Computed values

We ran DFT (LDA) on YLuCl6 (C2) (+0.5% uniaxial strain along [100]) and found that its calculated smallest direct gap is 4.538 eV.
We ran HSE06@PBE on a nanosheet of In2TeSe (biaxial in-plane strain ε = +1%) and found that its calculated smallest direct gap is 1.697 eV.
When TiPbO3 (R3m, rhombohedral) is calculated with DFT-PBE, the calculated smallest direct gap is 2.509 eV.
We ran DFT-PBE on GaLuO3 (P63/mmc, hexagonal) and found that its calculated smallest direct gap is 2.760 eV.
When ZrHfO4 (Pc, monoclinic) (uniaxially strained by +2% along [010], zero transverse strain) is calculated with AM05, the calculated smallest direct gap is 4.160 eV.
We ran HSE06@PBE on w-BAs and found that its calculated smallest direct gap is 2.992 eV. As measured, BAs (F-43m) has a smallest direct gap of 4.12 eV (298 K, ellipsometry).
When Ge4SSeTe2 (C2/m, monoclinic) is calculated with rSCAN (remark: doubtful: the gap is so narrow that the bands may be crossed or inverted), the calculated smallest direct gap is 0.083 eV.
We ran rVV10 on ScGaIn2N4 (Pm, monoclinic) and found that its calculated smallest direct gap is 0.875 eV.
We ran DFT-PBE on Ta2LiCsO6 (P4/mmm, tetragonal) and found that its calculated smallest direct gap is 1.968 eV.
We ran DFT-PBEsol on Al3Sc3YN7 (R3m, rhombohedral) ((0001)-plane biaxial strain: +2.4%) and found that its calculated smallest direct gap is 1.457 eV.
When TiO2 (Fd-3m, cubic) is calculated with GLLB-SC, the calculated smallest direct gap is 5.642 eV. Experimentally, TiO2 (anatase, I41/amd) has a smallest direct gap of 3.98 eV (experiment quoted from earlier work).
We ran HSEsol on Y2ScAsN4 (Pmm2) (at 2 GPa) (remark: doubtful: the step to a band edge, which was taken from another method's bands, may not hold here) and found that its calculated smallest direct gap is 0.905 eV.
When 4H-SiC (biaxially strained by +3% in the (0001) plane, cell otherwise fixed) is calculated with GW (G0W0 from PBEsol), the calculated smallest direct gap is 4.129 eV. Experiment gives unstrained SiC (3C, F-43m) a smallest direct gap of 6.0 eV (298 K).
When NbTiBaKO6 (F-43m, cubic) is calculated with DFT-HSE06, the calculated smallest direct gap is 2.986 eV.
We ran HSE06@PBE on a nanosheet of BiSnSbSe4 and found that its calculated smallest direct gap is 1.113 eV.
We ran HSE06@PBE on Al3P2As (P3m1, trigonal) (under +2.25% shear between [11-20] and [1-100]) and found that its calculated smallest direct gap is 3.125 eV.
We ran PBE+D3(BJ) on YBr3 (C2/m) (on the lattice of YCl3) and found that its calculated smallest direct gap is 3.158 eV.
We ran DFT (LDA) on AlSb (F-43m) and found that its calculated smallest direct gap is 1.102 eV. In experiments on it, the smallest direct gap is 2.2 eV (zincblende, 300 K).
We ran HSE06@PBE on AlGa3O6 (Cm, monoclinic) (uniaxial [001] strain of +1%) and found that its calculated smallest direct gap is 4.515 eV. As measured, Al0.5Ga1.5O3 (alloy, monoclinic beta, C2/m) has a band gap of 5.15 eV (film, XPS energy loss onset).
We ran DFT-PBEsol on AlB3As4 (P-43m, cubic) (biaxially strained by -4.5% in the (001) plane, cell otherwise fixed) and found that its calculated smallest direct gap is 0.483 eV.
We ran SCAN on α-cristobalite SiO2 (P43212, tetragonal) (uniaxial [110] strain of +2%) and found that its calculated smallest direct gap is 5.940 eV. In experiments on unstrained SiO2 (P42/mnm), the optical gap is 8.75 eV (single crystal, 290 K, optical absorption threshold).
We ran DFT-HSE06 on SnSi3 (R-3m) and found that its calculated smallest direct gap is 0.432 eV.
We ran DFT-PBE on In2Cd3GeO8 (Cm, monoclinic) and found that its calculated smallest direct gap is 0.578 eV.
We ran HSE03 on AlInSe3 (P63/mmc, hexagonal) (fixed InAlS3 cell) and found that its calculated smallest direct gap is 1.490 eV.